Computed values

With PET-OMAD-S (machine-learned potential), we obtain for rocksalt VC [Fm-3m, no. 225] an average volume per atom of 8.7 Å³ per atom. In experiments on it, the volume is 9.14 Å³/atom (diffraction).
With PET-MAD-S 1.6+D3(BJ) (machine-learned potential), we obtain for ordered InP0.5As0.5 [I-42d, no. 122] (ε_biax = +1.6% in the (100) plane) an average volume per atom of 27.0 Å³ per atom.
With DFT (LDA), we obtain for SnGe2O6 [C222, no. 21] an average volume per atom of 17.9 Å³ per atom.
With DFT-PBEsol, we obtain for InGaAl2Sb4 [Cm] (+0.5% uniaxial strain along [001]) an average volume per atom of 30.3 Å³ per atom.
With DFT-PBE, we obtain for Mo3TiN4 [P-3m1, no. 164] an average volume per atom of 10.0 Å³ per atom.
With revPBE, we obtain for ZrS [P4/nmm, no. 129] (ε_biax = -0.75% in the (001) plane) an average volume per atom of 18.0 Å³ per atom. As measured, unstrained ZrS (P4/nmm) has a volume of 19.88 Å³/atom (diffraction).
With r²SCAN+D3(BJ), we obtain for WMo2NbSe8 [Pmm2, no. 25] (ε_biax = +0.75% in the (010) plane) an average volume per atom of 21.0 Å³ per atom.
Calculations on WTa2C3 [C2/m, no. 12] (ε_biax = +1% in the (001) plane) with DFT-PBEsol yield an average volume per atom of 10.8 Å³ per atom.
With PBEsol+D3(BJ), we obtain for LaAgSTe [P21/c] an average volume per atom of 23.5 Å³ per atom.
Calculations on AgLaO2 [P63/mmc, no. 194] (under 10 GPa) with DFT (LDA) yield an average volume per atom of 17.3 Å³ per atom.
With DFT-PBEsol, we obtain for ZnTe [P63mc, no. 186] an average volume per atom of 28.0 Å³ per atom. In experiments on ZnTe (F-43m), the volume is 28.08 Å³/atom (diffraction).
With MACE-MPA-0 (machine-learned potential), we obtain for IrLaGe3 [I4mm, no. 107] (ε_biax = +1% in the (001) plane) an average volume per atom of 20.5 Å³ per atom.